DFT results

SG4 run on AlGa2P2As (space group P3m1, no. 156), carbon-on-phosphorus substitution (site 3 of 4), substitution level 1/12 finished: calculated widest gap near the Fermi level = 1.063 eV, calculated gap between filled and empty levels = 0.000 eV
AM05+U+SOC run on SnS2 (space group I4_1/amd, no. 141), lead-on-tin substitution, substitution level 1/8 finished: calculated widest gap near the Fermi level = 0.493 eV, calculated gap between filled and empty levels = 0.493 eV [expt.: undoped SnS2 (P-3m1): band gap = 2.17 eV]
HSE06 hybrid DFT run on HfBaS3 (space group Cmcm, no. 63) finished: calculated widest gap near the Fermi level = 1.281 eV, calculated gap between filled and empty levels = 1.281 eV
BLYP run on Zn4SSeTe2 (space group R3m, no. 160), mercury-on-zinc substitution (next to 3 S and 1 Te), substitution level 1/16 finished: calculated widest gap near the Fermi level = 0.296 eV, calculated gap between filled and empty levels = 0.296 eV
HISS run on In2Na2SiS6 (space group Cc, no. 9), neutral vacant sodium site (5-fold site), 44-atom host supercell finished: calculated widest gap near the Fermi level = 2.149 eV, calculated gap between filled and empty levels = 1.716 eV, net spin moment of the cell = 1 μB, largest spin moment on one atom = 0.412 μB [expt.: undoped In2Na2SiS6 (monoclinic, Cc): band gap = 3.27 eV]
r2SCAN+rVV10 run on Al2Ga4BP7 (space group R3m, no. 160), zinc-on-aluminum substitution (site 2 of 2), substitution level 1/6 finished: calculated widest gap near the Fermi level = 0.640 eV, calculated gap between filled and empty levels = 0.000 eV
MS1 run on Zn2CdBeS4 (space group Cm, no. 8), nitrogen-on-sulfur substitution (site 2 of 8), 12.5% N doping finished: calculated widest gap near the Fermi level = 2.076 eV, calculated gap between filled and empty levels = 0.000 eV
B1WC run on CuY3GeSe7 (space group P6_3, no. 173), tin-on-germanium substitution, substitution level 1/4 finished: calculated widest gap near the Fermi level = 2.206 eV, calculated gap between filled and empty levels = 2.206 eV
r2SCAN meta-GGA run on LuRbFr2F6 (space group Fm-3m, no. 225), oxygen-on-fluorine substitution, substitution level 1/18 (remark: doubtful) finished: calculated widest gap near the Fermi level = 3.185 eV
HSE06 hybrid DFT run on chalcopyrite CdGeP2, palladium-on-germanium substitution, 10% Pd doping finished: calculated widest gap near the Fermi level = 0.818 eV, calculated gap between filled and empty levels = 0.089 eV [expt.: undoped CdGeP2 (I-42d): band gap = 1.8 eV]
DD-RSH-CAM run on ScRa2SbO6 (space group Fm-3m, no. 225), selenium-on-oxygen substitution, 16.7% Se doping finished: calculated widest gap near the Fermi level = 2.977 eV, calculated gap between filled and empty levels = 2.977 eV
HSE06 hybrid DFT run on H3GaNF3 (space group C2, no. 5) finished: calculated widest gap near the Fermi level = 7.563 eV, calculated gap between filled and empty levels = 7.563 eV
M05 run on post-perovskite MgGeO3 (space group Cmcm), Pt substituting for Ge, 1 in 6 finished: calculated widest gap near the Fermi level = 5.595 eV, calculated gap between filled and empty levels = 5.595 eV [expt.: undoped MgGeO3 (Pbca): optical gap = 5.68 eV (polycrystal, 295 K, diffuse reflectance)]
vdW-DF2 run on Mg5Zn3O8 (space group P2/m), neutral Mg vacancy (site 2 of 3), 32-atom cell finished: calculated widest gap near the Fermi level = 3.175 eV, calculated gap between filled and empty levels = 0.000 eV
DD-RSH-CAM run on TiAg2K2Se4 (space group C222, no. 21) finished: calculated widest gap near the Fermi level = 2.899 eV, calculated gap between filled and empty levels = 2.899 eV
DD-r2SCANH run on chalcopyrite ZnSnP2 (space group I-42d), Mg substituting for Zn, 1 in 8 finished: calculated widest gap near the Fermi level = 1.668 eV, calculated gap between filled and empty levels = 1.668 eV [expt.: undoped ZnSnP2 (chalcopyrite, I-42d): band gap = 1.66 eV (at Γ)]